Calculated properties

compound  space group  system  measured  method  remark  result
ScGe  Cmcm  -  -  LDA  -  DOS near E_F (about ±0.2 eV) 0.512 states/eV per atom; ⟨v_F⟩ 4.311 10⁵ m/s
B2 RuAl  Pm-3m  (110) surface, 10.6 Å film  -  PBEsol  -  DOS near E_F (about ±0.2 eV) 0.988 states/eV per atom
bismuth-I (11-20) surface  -  13.7 Å thick film  -  optB88-vdW  -  DOS near E_F (about ±0.2 eV) 0.287 states/eV per atom
ordered Hf0.5Zr0.5C (11-20) surface  R-3m  9.8 Å thick film  -  PBEsol  -  DOS near E_F (about ±0.2 eV) 0.343 states/eV per atom
NiAl2  Immm  (001) surface, 4.0 Å film  -  PBEsol  -  DOS near E_F (about ±0.2 eV) 0.760 states/eV per atom
α-magnesium metal (0001) surface  -  15.4 Å thick film  -  LDA  doubtful: the k-mesh, or the interpolation on it, may be too coarse  DOS near E_F (about ±0.2 eV) 0.467 states/eV per atom
AgCuAu2Sn2  Immm  -  -  PW91  -  DOS near E_F (about ±0.2 eV) 0.357 states/eV per atom
B1 cerium monotelluride  -  -  ordered moment = 0.3 μB (for Ce)  r2SCAN  -  DOS near E_F (about ±0.2 eV) 3.716 states/eV per atom; ⟨v_F⟩ 0.993 10⁵ m/s; spin polarization ratio near the Fermi energy 82.26 %; largest local spin magnetic moment μ_spin 0.887 μB
CoPtGeSi (100) surface  P2_1  9.6 Å thick film  -  PBE  -  DOS near E_F (about ±0.2 eV) 0.553 states/eV per atom
Ni2GeSi  P21  (100) surface, 9.2 Å film  -  PBEsol  -  DOS near E_F (about ±0.2 eV) 0.383 states/eV per atom
W  Im-3m  (110) surface, 15.6 Å film  -  vdW-DF-cx  -  DOS near E_F (about ±0.2 eV) 0.614 states/eV per atom
Au2CuSn3 (11-20) surface  R-3c  11.1 Å thick film  -  r²SCAN+SOC  doubtful  DOS near E_F (about ±0.2 eV) 0.451 states/eV per atom
B1 zirconium mononitride (001) surface  -  20.5 Å thick film  -  LDA  -  DOS near E_F (about ±0.2 eV) 0.342 states/eV per atom
CaGe  -  (001) film, ~8 Å thick, outermost Ca replaced by Sc  -  PBEsol+U  doubtful  DOS near E_F (about ±0.2 eV) 0.427 states/eV per atom
sederholmite (nickel(II) selenide)  -  (10-10) surface, 12.7 Å thick film  -  PBEsol  -  DOS near E_F (about ±0.2 eV) 0.658 states/eV per atom
Hf3VSe8  C2/m  sheet, 2L  -  r²SCAN+rVV10  doubtful  DOS near E_F (about ±0.2 eV) 0.510 states/eV per atom